Calculated properties

| formula | symmetry | case | method | calculated smallest direct gap [eV] | experiment |
|---|---|---|---|---|---|
| HgPbSe$_{2}$ | R3m, rhombohedral | atomically thin sheet, 1L | r2SCAN+D3(BJ) | 0.628 | - |
| cadmium monoxide (110) surface | F$\bar{4}$3m, cubic | 9.0-Å-thick slab | DFT-PBE | 0.511 | bulk CdO (cubic, Fm-3m): smallest direct gap 2.27 eV |
| Zn$_{3}$HgMgS$_{5}$ | R3m, rhombohedral | - | DFT-PBEsol | 0.896 | - |
| Cd$_{2}$I$_{3}$Cl | R$\bar{3}$m, rhombohedral | atomically thin sheet, 1L | HSE06@PBE | 3.131 | - |
| 4H-plumbous iodide | P6$_{3}$mc, hexagonal | atomically thin sheet, 2-layer | LDA (VWN) | 2.311 | PbI2 (P63mc): optical gap 2.58 eV (nanostructure, 3 layers, 3 nm, 4 K, exciton photoluminescence peak wavelength) |
| hexagonal cadmium(II) telluride (11$\bar{2}$0) surface | - | 6.9-Å-thick slab | HSE06@PBE | 2.552 | CdTe (P63mc): band gap 1.47 eV (film, UV-Vis absorption) |
| GaIn$_{3}$Se$_{4}$ | Cm, monoclinic | - | HSE06@PBE | 0.924 | - |
| stishovite (SiO2) | P42/mnm | - | DFT-PBE | 5.074 | optical gap 8.75 eV (single crystal, 290 K, optical absorption threshold) |
| ilmenite magnesium titanium trioxide | - | - | DFT-PBE | 3.635 | band gap 3.7 eV (geikielite) |
| ZnCdMgO$_{3}$ | Imm2, orthorhombic | - | HSE06@PBE | 2.307 | - |
| RbO | Immm, orthorhombic | - | WC | 2.009 | - |
| CdZn2Se3 | Imm2 | - | PBE0@PBE | 2.404 | - |
| Sb$_{2}$Se$_{2}$Te | R3m, rhombohedral | atomically thin sheet, 1L | PBE+D3(BJ) | 1.002 | - |
| tetragonal strontium magnesium tungstate | - | - | DFT-PBE | 3.100 | optical gap 3.6 eV (onset of absorption, approximate) |
| cubic lithium iodide (110) surface | - | 4.2-Å-thick slab | RPBE | 4.008 | bulk LiI (Fm-3m): band gap 6.4 eV |
| indium(II) sulfide | P6$_{3}$/mmc, hexagonal | atomically thin sheet, 2-layer | PBE+D3(BJ)+SOC | 1.415 | bulk InS (orthorhombic, Pnnm): smallest direct gap 2.58 eV (single crystal, 10 K, optical absorption) |